{"formula": "CsCaP", "sg": "P4/nmm", "xc": "MACE-MPA-0 (machine-learned potential)", "B_0 [GPa]": 28}
{"formula": "Zr4PbC2Se", "sg": "P-6m2", "case": "in the unit cell of Zr4SnC2Se", "xc": "DFT-PBEsol", "B_0 [GPa]": 153}
{"formula": "Sc6As3Sb2Bi", "sg": "C2/m", "xc": "SevenNet-0 (machine-learned potential)", "B_0 [GPa]": 73}
{"formula": "Hf2VSi2", "sg": "P4/mbm", "xc": "PET-OMat-S (machine-learned potential)", "B_0 [GPa]": 147}
{"formula": "Co2NiPt2", "sg": "R3m", "xc": "EAM (force field)", "remark": "doubtful: the cell is unstable against strain in DFT", "B_0 [GPa]": 244}
{"formula": "ordered Hg0.5Zn0.5SnSb2", "sg": "Ama2", "xc": "MACE-MPA-0 (machine-learned potential)", "B_0 [GPa]": 40}
{"formula": "AgAuSiSSe2", "sg": "P21", "xc": "PET-MAD-S 1.6+D3(BJ) (machine-learned potential)", "remark": "doubtful: it relaxed to a cell whose proportions differ from the given one's by over 8%", "B_0 [GPa]": 22}
{"formula": "VRuFeIn", "sg": "F-43m", "xc": "PET-OMat-S (machine-learned potential)", "B_0 [GPa]": 192}
{"formula": "Pt2Cu2Mn", "sg": "R-3m", "xc": "DFT-PBEsol", "remark": "not the ground state", "B_0 [GPa]": 187}
{"formula": "TiBi2Sb", "sg": "Cmc21", "xc": "MACE-MPA-0 (machine-learned potential)", "B_0 [GPa]": 71}
{"formula": "NaPbRhH6", "sg": "F-43m", "xc": "MACE-MPA-0 (machine-learned potential)", "B_0 [GPa]": 41}
{"formula": "NbSnAs", "sg": "P4/nmm", "xc": "SevenNet-l3i5 (machine-learned potential)", "B_0 [GPa]": 128}
{"formula": "Mg2GeO4 (magnesium orthogermanate)", "sg": "I-42d", "xc": "DFT-r2SCAN", "B_0 [GPa]": 102, "measured": "Mg2GeO4 (Pnma): bulk modulus 124.6 GPa (powder, synchrotron XRD in a diamond-anvil cell)"}
{"formula": "PdNi5", "sg": "P-62m", "xc": "DFT-PBEsol", "B_0 [GPa]": 220}
{"formula": "CoMnNi4", "sg": "Pm", "xc": "PET-OMat-S (machine-learned potential)", "B_0 [GPa]": 141}
{"formula": "W3Se4", "sg": "P63/m", "xc": "DFT-r2SCAN", "B_0 [GPa]": 69}
{"formula": "ZrFe2B4", "sg": "Immm", "xc": "SevenNet-0 (machine-learned potential)", "B_0 [GPa]": 235}
{"formula": "IrRhNi2Al4", "sg": "R-3m", "xc": "DFT-PBEsol", "B_0 [GPa]": 197}
{"formula": "ErSBr", "sg": "Pmmn", "xc": "PET-OMat-S+D3(BJ) (machine-learned potential)", "remark": "doubtful: the cell is unstable against strain in DFT", "B_0 [GPa]": 24}
{"formula": "SrMgGa4", "sg": "P6/mmm", "xc": "PET-OMAD-S (machine-learned potential)", "B_0 [GPa]": 44}
{"formula": "Ti3Pt4", "sg": "I4/mmm", "xc": "DFT-PBEsol", "B_0 [GPa]": 196}
{"formula": "Cd7Cu", "sg": "Fmmm", "case": "in the unit cell of Ag7Cu", "xc": "PET-OMat-S (machine-learned potential)", "B_0 [GPa]": 140}
{"formula": "ZrNbSi2Sb2", "sg": "P4mm", "xc": "PET-OMAD-S (machine-learned potential)", "B_0 [GPa]": 122}
{"formula": "TaPd2", "sg": "Immm", "xc": "DFT-r2SCAN", "B_0 [GPa]": 224}
{"formula": "Hf5CoZn4", "sg": "P4/mmm", "xc": "DFT-PBEsol", "B_0 [GPa]": 135}
{"formula": "Cu3Au-type Sc3In", "xc": "MACE-MPA-0 (machine-learned potential)", "B_0 [GPa]": 57}
{"formula": "MnPt4Ni5", "sg": "P4/m", "xc": "SevenNet-0 (machine-learned potential)", "B_0 [GPa]": 196}
{"formula": "Hf3NiRh2", "sg": "P4/mmm", "xc": "MACE-MPA-0 (machine-learned potential)", "B_0 [GPa]": 156}
{"formula": "SrSiF", "sg": "R-3m", "xc": "DFT-r2SCAN", "B_0 [GPa]": 65}
{"formula": "ZrHg2Sb", "sg": "I-4m2", "xc": "DFT-PBEsol", "B_0 [GPa]": 98}
{"formula": "TiNb5Ga2C2", "sg": "Amm2", "xc": "MACE-MPA-0 (machine-learned potential)", "B_0 [GPa]": 187}
{"formula": "InMnVF6", "sg": "P312", "xc": "MACE-MPA-0 (machine-learned potential)", "B_0 [GPa]": 32}